Simulation summary

We ran PBEsol on triclinic TaNbW2Mo8 (space group No. 2) ((100) biaxial strain, ε = +2.4%) and found that its computed band gap E_g is 0.00 eV.
When tetragonal Sc2PN (space group No. 123) (at 3 GPa) is calculated with HSE12, the computed band gap E_g is 0.00 eV.
When Al0.25Ga0.25In0.5P (alloy, F-43m) is measured, the band gap is 2.25 eV (disordered alloy, at direct-indirect crossover composition). We ran evGW0@PBEsol on rhombohedral In2GaAlP4 (space group No. 160) and found that its computed band gap E_g is 1.81 eV.
We ran PBEsol on CdMgSSe (space group R3m) (-1.5% biaxial strain in the (0001) plane) and found that its computed band gap E_g is 1.11 eV.
When tetragonal BaSrCuO2Se (space group No. 139) is calculated with WC, the computed band gap E_g is 0.00 eV.
When tetragonal CdSnZn2Te4 (space group No. 82) (-1.5% uniaxial strain parallel to [001]) is calculated with GW (G0W0 from HSE06), the computed band gap E_g is 1.18 eV.
When tetragonal ZrNbCN (space group No. 123) is calculated with BEEF-vdW, the computed band gap E_g is 0.00 eV.
We ran PBEsol+DMFT on trigonal TaCrSiC3 (space group No. 156) (lattice fixed to that of TaMoSiC3) and found that its computed band gap E_g is 0.00 eV.
When trigonal Ga2NP (space group No. 156) ((10-10) biaxial strain, ε = -1.2%) is calculated with OFR2, the computed band gap E_g is 0.00 eV.
When trigonal ZrPt2S3Se3 (space group No. 156) is calculated with EV93, the computed band gap E_g is 0.51 eV.
We ran r2SCAN0 on rhombohedral YInS2 (space group No. 166) (lattice fixed to that of YInSe2) and found that its computed band gap E_g is 2.50 eV.
In the lab, unstrained TaV2 (C-15, Fd-3m) shows a band gap of 0 eV (a metal, no gap). When C15 TaV2 ((111) biaxial strain, ε = +0.8%) is calculated with SCAN+rVV10, the computed band gap E_g is 0.00 eV.
When Rb2Sc2F4Br3Cl (space group I4mm) (-4.5% biaxial strain in the (001) plane, other dimensions held) is calculated with GLLB-SC, the computed band gap E_g is 6.49 eV.
When orthorhombic PtCd2 (space group No. 63) (lattice fixed to that of PtAg2) is calculated with PBEsol, the computed band gap E_g is 0.00 eV.
We ran r2SCAN on orthorhombic Nb2V3Zn (space group No. 38) and found that its computed band gap E_g is 0.00 eV.
We ran HSEsol on rhombohedral Cd6ZnSe3Te4 (space group No. 160) and found that its computed band gap E_g is 1.01 eV.
When PbGe2Te3 (space group Cm) (-2% biaxial strain in the (001) plane) is calculated with DD-r2SCANH, the computed band gap E_g is 0.75 eV.
We ran rev-vdW-DF2 on monoclinic Sn2Ge2SSe3 (space group No. 6) (+3% biaxial strain in (001), no Poisson relaxation) and found that its computed band gap E_g is 1.01 eV.
When SrZrCu2Zn2 (space group P-3m1) (on the lattice of SrZrPt2Zn2) is calculated with GAM, the computed band gap E_g is 0.00 eV.
In experiments on SiC (F-43m), the band gap is 2.36 eV (3C, approximate). We ran PBEsol on 3C-SiC and found that its computed band gap E_g is 1.24 eV.
When monoclinic CsKAuSb (space group No. 11) (at 2 GPa) is calculated with r2SCAN+D4, the computed band gap E_g is 1.06 eV.
In experiments on unstrained SnO2 (phase not stated), the band gap is 3.6 eV (macroscopic bulk). When SnO2 (space group Pbca) (+1.5% biaxial strain in the (001) plane, other dimensions held) is calculated with HSE06, the computed band gap E_g is 2.25 eV.
We ran HSE06 on Hf2CSn (space group R-3m) and found that its computed band gap E_g is 0.00 eV.
When orthorhombic La4Pt4SbP3 (space group No. 44) is calculated with HSEsol+SOC, the computed band gap E_g is 0.00 eV.
We ran HSE06 on trigonal W4Se5Te3 (space group No. 156) (+3% uniaxial strain parallel to [1-100]) and found that its computed band gap E_g is 0.63 eV.
When InAlGa2TeSe3 (space group Cm) is calculated with LDA, the computed band gap E_g is 0.55 eV.
Experimentally, unstrained Si (Ia-3) has a band gap of 0.03 eV (far-infrared transmission). We ran HSEsol on Si-III (+1.2% uniaxial strain parallel to [111]) and found that its computed band gap E_g is 0.00 eV.
We ran LDA on cubic Si4C3Ge (space group No. 215) ((001) biaxial strain, ε = +1%) and found that its computed band gap E_g is 0.00 eV.
When tetragonal Be2Cd2STe3 (space group No. 115) is calculated with LDA, the computed band gap E_g is 0.95 eV.
When trigonal HfZrTi2S8 (space group No. 156) (-3% axial strain along [11-20] at fixed cross-section) is calculated with HISS, the computed band gap E_g is 1.18 eV.
As measured, unstrained YSi2 (phase not stated) has a band gap of 0 eV (metallic, no gap). We ran MN15-L on hexagonal YSi2 (+3.6% shear, axes [0001] and [1-100]) and found that its computed band gap E_g is 0.00 eV.
We ran HSE06 on AlB2P3 (space group P3m1) (+1.5% uniaxial strain along [0001], other dimensions held) and found that its computed band gap E_g is 0.71 eV.